Computed values

Q: What does HSE03 give for orthorhombic intermetallic Pd2Ag2Sn3 (No. 38)?
A: The calculated Eg is 0.0 eV.

Task: estimate the mBJ result for orthorhombic Cd2GeSe4 (No. 40) (remark: doubtful: so small a gap may close between the k-points).
Answer: calculated Eg 0.1 eV

Q: What does LDA give for tetragonal Li2BaNb2O7 (lithium barium niobium oxide) (No. 139) (using the Li2SrNb2O7 cell parameters)?
A: The calculated Eg is 1.5 eV.

In the lab, WS2 (P63/mmc) shows a band gap of 1.4 eV (layered van der Waals crystal, 300 K, ionic liquid-gated ambipolar transistor transfer curves).
Task: estimate the DD-RSH-CAM result for 2H-WS2.
Answer: calculated Eg 1.7 eV

In experiments on Ga (Cmce), the band gap is 0 eV (a metal, no gap).
Task: estimate the r²SCAN result for rhombohedral Ga (No. 166).
Answer: calculated Eg 0.0 eV

Q: What does r²SCAN+D3(BJ) give for triclinic C16H12N8Se2 (No. 2) (P = 1.5 GPa)?
A: The calculated Eg is 2.0 eV.

Task: estimate the MS2 result for GaB4NP4 (R3m).
Answer: calculated Eg 0.0 eV

Q: What does HISS give for Sc3Rh2Pt (P4/mmm) (-2% biaxial strain in the (001) plane)?
A: The calculated Eg is 0.0 eV.

Q: What does LDA give for monoclinic Cs2H2Te (No. 15) (+1% (010) biaxial strain)?
A: The calculated Eg is 2.5 eV.

Task: estimate the PBEsol+DMFT result for tetragonal intermetallic NbW2Al (No. 123) (P4/mmm-type order, 67% pairs of dissimilar atoms).
Answer: calculated Eg 0.0 eV

Task: estimate the rSCAN result for orthorhombic Hg2Sn2STe3 (No. 47) (using the Pb2Sn2STe3 cell parameters).
Answer: calculated Eg 0.0 eV

Q: What does PBE0-1/3 give for tetragonal Sr2Ca2AsBiO (No. 107)?
A: The calculated Eg is 2.7 eV.